Computed values

DFT-PBE predicts that BaSnO3 (I4/m) (on the lattice of BaTiO3) has a calculated lowest direct bandgap of 1.875 eV. In the lab, unstrained BaSnO3 (cubic perovskite, Pm-3m) shows a smallest direct gap of 3.57 eV (single crystal, 300 K, STEM-EELS).

rev-vdW-DF2 gives SiSeI<sub>2</sub> (C2/m, no. 12) (lattice parameters set to SiSeBr<sub>2</sub> values) a near-Fermi-level density of states (DOS, window half-width ≈ 0.2 eV) of 0.241 states/eV per atom.

optB88-vdW gives Hf<sub>2</sub>ZrSi<sub>3</sub>N<sub>8</sub> (P1, no. 1) ((010) biaxial strain, ε = -2%) an electron band mass of 1.17 m₀.

DFT-r2SCAN gives InGaAl2N4 (P-42m) (remark: doubtful: it includes the strain energy of another functional's geometry) an E<sub>form</sub> of -0.9 eV atom⁻¹.

DFT-PBE predicts that HfZrNbN<sub>3</sub> (P-3m1, no. 164) (P-3m1 configuration, 0% heteroatomic pairs) has a volume of 12 Å³ per atom.

DFT-PBE predicts that Si<sub>2</sub>GeC (P6<sub>3</sub>mc, no. 186) ((0001) biaxial strain, ε = +4.5%) has an a of 3.634 Å, a c-axis length of 11.75 Å, a crystal density of 3.481 g cm⁻³, a mean distance to the closest neighbouring atom of 2.089 Å, a shortest bond length from Ge to its first coordination sphere of 2.328 Å and a distance from Ge to its farthest first-shell neighbor of 2.401 Å.

DFT-PBE predicts that YAlN2 (P3m1) has a θ<sub>D</sub> from the mean sound velocity of 437.3 K.

SevenNet-l3i5 (machine-learned potential) predicts that WMoCuAl<sub>5</sub> (P4/mmm, no. 123) has an elastic tensor component C<sub>11</sub> of 167.4 GPa, an elastic tensor component C<sub>12</sub> of 176.6 GPa, an elastic tensor component C<sub>13</sub> of 113.2 GPa, an elastic tensor component C<sub>33</sub> of 228.6 GPa and an elastic tensor component C<sub>44</sub> of 62.29 GPa.

HSE06@PBE gives CsH2AsO4 (P21/m) (+1% uniaxial strain along [100]) a calculated band-gap energy of 5.7 eV.

MACE-MPA-0+D3(BJ) (machine-learned potential) gives Li2MgTa2O7 (I4/mmm) an elastic tensor component C<sub>11</sub> of 344.6 GPa, an elastic tensor component C<sub>12</sub> of 79.63 GPa, an elastic tensor component C<sub>13</sub> of 70.49 GPa, an elastic tensor component C<sub>33</sub> of 123.6 GPa and an elastic tensor component C<sub>44</sub> of -40.29 GPa.

DFT-PBEsol predicts that InAuSb<sub>2</sub> (P3m1, no. 156) has a volume of 31 Å³ per atom.

rev-vdW-DF2 predicts that HfZr<sub>2</sub>S<sub>3</sub>Se<sub>3</sub> (P3m1, no. 156) has an electron band mass of 0.52 m₀.